Simulation summary

Zn2ZrTiO6 (C2/m) (+1% biaxial strain in the (001) plane) was studied in LDA, where its theoretical band gap E_g equals 2.2 eV. W2MoC3 (tungsten molybdenum carbide) (P-6m2, no. 187) (+2% axial strain in the [11-20] direction) was studied in GGA-PBE, where its theoretical band gap E_g equals 0.0 eV. Within GGA-PBE, AsGaInSb (Cm, no. 8) ((010) biaxial strain, ε = +1%) is found to have a theoretical band gap E_g of 0.0 eV. Within MS2, O8SiSnZr2 (I-4m2, no. 119) is found to have a theoretical band gap E_g of 3.6 eV. Within GGA-PBE, WNbC2 (tungsten niobium carbide) (P4/mmm, no. 123) (in the TaNbC2 lattice) is found to have a theoretical band gap E_g of 0.0 eV. Within GGA-PBEsol, SnGeN2 (Ima2) (-1.5% biaxial strain in the (001) plane) is found to have a theoretical band gap E_g of 0.6 eV. InGa2N3 (indium gallium nitride) (I-4m2, no. 119) ((001) biaxial strain, ε = +2%) was studied in PW91, where its theoretical band gap E_g equals 0.7 eV. Within r²SCAN, CaF2 (Pnma) (-1% uniaxial strain along [010]) is found to have a theoretical band gap E_g of 8.7 eV. Experiment gives unstrained CaF2 (Fm-3m) a band gap of 12.5 eV. Within PBE+U, MgZn3O4 (I-42m) (+2.4% biaxial strain in the (001) plane, other dimensions held) is found to have a theoretical band gap E_g of 1.7 eV. Measurements on Mg0.25Zn0.75O (alloy, wurtzite, P63mc) find a band gap of 3.8 eV (film, 300 K, optical absorption). Within WC, Zr5Ge3 (zirconium germanide) (P6_3/mcm, no. 193) (+3% strain along the [0001] axis, no transverse cell relaxation) is found to have a theoretical band gap E_g of 0.0 eV. Experiment gives unstrained Zr5Ge3 (P63/mcm) a band gap of 0 eV (metallic, no gap). Within GGA-PBE, the Mo-Ir compound MoIr (Pm-3m, no. 221) is found to have a theoretical band gap E_g of 0.0 eV. When MoIr (Pmma) is measured, the band gap is 0 eV (a metal, no gap). Within GGA-PBE, Cd5Se2Te3 (I-4m2, no. 119) (at 1 GPa) is found to have a theoretical band gap E_g of 0.5 eV. In the lab, CdSe0.4Te0.6 (alloy) at ambient pressure shows a band gap of 1.32 eV (minimum of gap versus composition).